According to HSEsol, a (010) slab of monoclinic BaAs3 [P21/c] (thickness t = 7.8 Å) (remark: doubtful: the gap is so narrow that the bands may be crossed or inverted) has a calculated band gap of 0.1 eV. According to PBEsol, a (11-20) slab of hexagonal IrB (iridium monoboride) [P-6m2] (thickness t = 13.6 Å) has a calculated band gap of 0.0 eV. According to HSE06, the (11-20) surface of KOsF6 [R-3] (7.5 Å film) has a calculated band gap of 3.8 eV. At the HSE06 level, L12 PtNi3 [Pm-3m] shows a calculated band gap of 0.0 eV. At the HSE06@PBE level, a 2D slab of tetragonal ordered BiOCl0.5Br0.5 [P4mm] (1L nanosheet) shows a calculated band gap of 3.5 eV. At the PBEsol level, the (11-20) surface of MnPtGe [P-6m2] (6.4 Å film) shows a calculated band gap of 0.0 eV. At the PBEsol level, a (0001) slab of rhombohedral Ti2Mo5 [R-3m] (thickness t = 19.1 Å) shows a calculated band gap of 0.0 eV. According to HSE06, orthorhombic Y3RhPd2In2Sn [Amm2] has a calculated band gap of 0.0 eV. At the HISS level, a (100) surface slab of Pt2ZnGa2 (approximately 14 Å thick, indexed in the ordered unit cell, with Sn on the outermost Ga sites) shows a calculated band gap of 0.0 eV. At the HSE06 level, a (110) film of Au8Ag (about 12 Å thick ({100} on the underlying cubic axes), with Pd for the outermost Au) shows a calculated band gap of 0.0 eV. Experimentally, bulk Mn3P (I-4) has a band gap of 0 eV (a metal, no gap). At the HSE06 level, a (100) slab of tetragonal Mn3P [I-4] (thickness t = 8.8 Å) shows a calculated band gap of 0.0 eV. At the HSE06 level, a (11-20) slab of hexagonal ordered Sc2CS0.5Se0.5 [P-6m2] (thickness t = 6.9 Å) shows a calculated band gap of 1.7 eV. According to HSE06+D3, a 2D slab of monoclinic PtSSe [C2/m] (4 layers thick) has a calculated band gap of 1.1 eV. According to HSEsol, trigonal Y3PdAg2 [P-3m1] has a calculated band gap of 0.0 eV. At the HSE06+D3(BJ) level, orthorhombic SbAs3 [Fdd2] shows a calculated band gap of 0.0 eV. According to r2SCAN, a (110) slab of cubic RuCuAl2 [Fm-3m] (thickness t = 4.2 Å) has a calculated band gap of 0.0 eV. According to rev-vdW-DF2, orthorhombic ZrNb2WS8 [Pmm2] has a calculated band gap of 0.0 eV. According to HSE06, monoclinic La6GeTe5 [C2/m] has a calculated band gap of 0.0 eV. According to HSE06, a (110) slab of tetragonal Rh4Co [I4/m] (thickness t = 4.2 Å) has a calculated band gap of 0.0 eV. At the HISS level, a (11-20) surface slab of IrCo2Ni (thickness ≈ 8 Å, Ru substituted for the outermost Co) shows a calculated band gap of 0.0 eV. According to HISS, a (010) slab of monoclinic Ca2Cu2Si [C2/c] (thickness t = 11.0 Å) has a calculated band gap of 0.0 eV. At the r2SCAN level, a (100) slab of monoclinic ordered Cd0.6Zn0.4S [C2] (thickness t = 4.5 Å) shows a calculated band gap of 2.4 eV. According to PBEsol, a (11-20) slab of rhombohedral MgPb3S4 [R-3m] (thickness t = 6.1 Å) has a calculated band gap of 0.3 eV. According to r2SCAN-L, the (0001) surface of Ga3Bi [P63/mmc] (6.9 Å film) has a calculated band gap of 0.0 eV. According to HSE06, trigonal MgPb2Se3 [P-3m1] has a calculated band gap of 0.6 eV. Measurements on bulk BiPO4 (P21/c) find a band gap of 4.49 eV (powder, diffuse reflectance). At the r2SCAN+D3(BJ)-ATM level, the (100) surface of BiPO4 [Cmcm] (7.0 Å film) shows a calculated band gap of 4.5 eV. According to r2SCAN+D3(BJ), a sheet of Cr2Te2BrI [Pmm2] (1 layer) has a calculated band gap of 0.0 eV. At the HSE12s level, a (010) slab of monoclinic Y3Co2Sn3 [C2/m] (thickness t = 4.3 Å) shows a calculated band gap of 0.0 eV. According to N12-SX, rhombohedral NaAcTe2 [R-3m] has a calculated band gap of 2.4 eV. At the r2SCAN level, a (001) film of LaCuIn2 (about 11 Å thick (on the ordered crystal's own axes), with Ga for the outermost In) shows a calculated band gap of 0.0 eV. According to HSE06, rhombohedral ordered Mg0.4Cd0.6S0.2Te0.8 [R3m] has a calculated band gap of 1.8 eV. At the PBEsol level, a (11-20) slab of rhombohedral TaNb2C2 [R-3m] (thickness t = 7.8 Å) shows a calculated band gap of 0.0 eV.